Calculations on Y3Bi13O24 (R3) with DFT-r2SCAN yield a volume of 17 Å³/atom.
With DFT-r2SCAN, we obtain for Hf5Hg3N3 (R3m) a volume of 16 Å³/atom.
With r2SCANh, we obtain for CdAl12Sn5O24 (Pm) a volume of 14 Å³/atom.
With HSEsol, we obtain for LaBO3 (C2/c) a volume of 12 Å³/atom. Experimentally, LaBO3 (Pnma) has a volume of 12.39 Å³/atom (296 K, diffraction).